Compound  Space group  System  Method  Remark  Result  observed
rhombohedral In2Au3Sc2  R-3m  using the Sc2Rh3In2 cell parameters  HSE  -  calculated band gap 0.00 eV  -
Ba2Sr4Ni2SO7  P-1  -  GGA-PBEsol  -  E_form -2.10 eV atom⁻¹  -
monoclinic Y2Si2Se7  C2/m  -  r²SCAN  -  E_form -1.08 eV atom⁻¹  -
cubic SrNd3N  Pm-3m  -  PBEsol+U  -  calculated band gap 0.00 eV  -
monoclinic ZrMgNa2S4  P2/m  -  SevenNet-l3i5 (machine-learned potential)  -  incompressibility 50 GPa  -
tetragonal ZnCuAg2  P4mm  -  r2SCAN+rVV10  without LO-TO splitting  maximum zone-center phonon frequency (no LO-TO splitting) 201 cm^-1  -
LaSeCl  Pnma  -  HSE  -  calculated band gap 2.10 eV  -
triclinic SnTiNb2S8  P-1  -  HSE06+D3(BJ)  -  calculated band gap 0.00 eV  -
monoclinic ScCrCu2O4  P2/m  using the Cu2CrGaO4 cell parameters  AM05+U  -  net magnetic moment μ 0.00 μ_B/atom  -
cubic ZnW3  Pm-3n  -  BEEF-vdW  -  volume per atom 15.6 Å³ per atom  -
Hf3TiC2N2  P4/mmm  -  r2SCAN+SOC  -  DOS near E_F (about ±0.2 eV) 0.245 states/eV per atom  -
orthorhombic Mg3SrO4  Cmmm  -  BEEF-vdW  -  calculated direct band gap 3.171 eV  -
tetragonal Cu2AlTi  P4/nmm  -  GGA-PBEsol  -  ρ(300 K) 19.0 uOhm cm  -
orthorhombic ordered Ba0.5Sr0.5AgGa3  Amm2  -  HSE  -  DOS near E_F (about ±0.4 eV) 0.326 states/eV per atom; G_H 26.72 GPa; VRH Young's modulus 68.26 GPa; maximum zone-centre vibrational frequency of the computational cell 203.0 cm^-1; Poisson's ratio (Hill) 0.278; longitudinal wave velocity of the polycrystalline aggregate 3.701 km/s  -
rutile TaO2  -  -  r²SCAN  -  volume per atom 11.7 Å³ per atom  TaO2 (I41/a): volume = 11.31 Å³/atom (diffraction)
trigonal AlIn5As2Sb4  P3m1  -2% equibiaxial strain in (0001)  GGA-PBEsol  -  volume per atom 30.6 Å³ per atom  -